Simulation summary

- Eu3Pt2Al7 in R-3m: PBE+U average volume per atom 20.9 Å3/atom
- BaMgIn3 in I-4m2: BEEF-vdW average volume per atom 31.0 Å3/atom
- AgInS2 in R-3m, at 8 GPa: DFT-PBEsol average volume per atom 17.7 Å3/atom [measured: AgInS2 (R-3m) at ambient pressure: volume 19.76 Å³/atom (diffraction)]
- face-centered cubic Ni, ε_biax = +0.5% in the (110) plane: ADP (force field) average volume per atom 11.0 Å3/atom [measured: unstrained Ni (Fm-3m): volume 10.94 Å³/atom (293 K, diffraction)]
- Pb3ZnS4 in P-43m: DFT-r2SCAN average volume per atom 31.0 Å3/atom
- TiMoMn4 in F-43m: MACE-MPA-0 (machine-learned potential) average volume per atom 12.6 Å3/atom
- TaNb2Ni2Al7 in Cm, ε_biax = +2% in the (100) plane: DFT-PBEsol average volume per atom 15.3 Å3/atom
- Pt2Sn3 in P21/m, ε_biax = +1.5% in the (010) plane: DFT-PBEsol average volume per atom 22.4 Å3/atom [measured: unstrained Pt2Sn3 (P63/mmc): volume 21.08 Å³/atom (diffraction)]
- AlBN2 in P3m1: DFT-r2SCAN average volume per atom 8.2 Å3/atom
- ordered GaSb0.25As0.75 in P63mc: GFN1-xTB (tight binding) average volume per atom 25.3 Å3/atom
- LuNbO4 in I41/amd: MACE-MPA-0+D3(BJ) (machine-learned potential) average volume per atom 14.1 Å3/atom
- Mn2MoN in R3m: CHGNet 0.3.0 (machine-learned potential) average volume per atom 11.1 Å3/atom